{"compound": "GeNBr", "space_group": "Pca21", "method": "r2SCAN+D4", "average volume per atom [Å³/atom]": 21.2}
{"compound": "cubic rubidium hexafluoroniobate (RbNbF6)", "space_group": "No. 225", "method": "r²SCAN", "average volume per atom [Å³/atom]": 26.3}
{"compound": "monoclinic Ti6O11", "space_group": "No. 12", "method": "r²SCAN", "average volume per atom [Å³/atom]": 11.5, "lab value": "volume 11.48 Å³/atom (diffraction)"}
{"compound": "tetragonal HfVN", "space_group": "No. 129", "method": "r²SCAN", "average volume per atom [Å³/atom]": 12.4}
{"compound": "trigonal TiTaMoO6", "space_group": "No. 162", "method": "r2SCAN+U", "average volume per atom [Å³/atom]": 11.1}
{"compound": "tetragonal MgTe2O5", "space_group": "No. 133", "method": "HSEsol", "average volume per atom [Å³/atom]": 14.4, "lab value": "MgTe2O5 (Pbcn): volume 14.44 Å³/atom (295 K, diffraction)"}
{"compound": "orthorhombic CaSbO2I", "space_group": "No. 63", "method": "r2SCANh", "average volume per atom [Å³/atom]": 20.5}
{"compound": "tetragonal RbNiO2", "space_group": "No. 122", "method": "r²SCAN", "average volume per atom [Å³/atom]": 15.9}